[hybrid DFT (HSE06)] BiScO3 (R3c): calculated band gap = 4.29 eV
[DD-r2SCANH with spin-orbit coupling] HgGa2Se4 (I-42m, No. 121): calculated band gap = 1.73 eV; vs experiment: HgGa2Se4 (I-4): band gap 1.95 eV
[DFT (r2SCAN)] Li2AgF3 (P-3m1): calculated band gap = 2.60 eV
[hybrid DFT (HSE06)] Hg3V2O8 (P21/c, No. 14): calculated band gap = 3.96 eV
[hybrid DFT (HSE06)] Ca4Hg3Zn4F18 (P-1, No. 2): calculated band gap = 3.13 eV
[hybrid DFT (HSE06)] BeCO3 (Cc, No. 9): calculated band gap = 7.45 eV
[DFT (r2SCAN)] Ba3Al2N4 (Pnna, No. 52): calculated band gap = 2.03 eV
[hybrid DFT (HSE06)] MgZnTiO4 (Imma): calculated band gap = 3.98 eV
[DFT (r2SCAN)] CsLiWO4 (P63): calculated band gap = 5.36 eV
[hybrid DFT (HSE06)] 2H delafossite CuCoO2: calculated band gap = 2.45 eV
[hybrid DFT (HSE06)] K2PdBr6 (Fm-3m): calculated band gap = 1.31 eV
[r2SCAN+rVV10] Ca3PCl3 (Pm-3m, No. 221): calculated band gap = 2.11 eV
[HSE06 with spin-orbit coupling] LiPa7P4S12 (P1, No. 1): calculated band gap = 1.34 eV
[hybrid DFT (HSE06)] BaPtS2 (Cmcm, No. 63): calculated band gap = 0.90 eV
[r2SCAN+rVV10] LiNO3 (R-3c, No. 167): calculated band gap = 3.67 eV
[hybrid DFT (HSE06)] Ca(ClO2)2 (C2/m, No. 12): calculated band gap = 4.16 eV
[hybrid DFT (HSE06)] Ag2SeO4 (Fddd, No. 70): calculated band gap = 2.39 eV
[hybrid DFT (HSE06)] Rb2PdTe2 (Immm, No. 71): calculated band gap = 1.27 eV
[DD-r2SCANH with spin-orbit coupling] NaIrCdH6 (F-43m, No. 216): calculated band gap = 5.33 eV
[hybrid DFT (HSE06)] HgCl (I4/mmm, No. 139): calculated band gap = 3.31 eV; vs experiment: band gap 3.5 eV
[DFT (r2SCAN)] Cu3Ge (Cmmm, No. 65): calculated band gap = 0.00 eV
[r2SCAN+rVV10] LaCuAl3 (I4mm): calculated band gap = 0.00 eV
[DFT (r2SCAN)] BaNH (R3m, No. 160): calculated band gap = 1.74 eV
[hybrid DFT (HSE06)] TlBa2Ta3O10 (P4/mmm): calculated band gap = 3.29 eV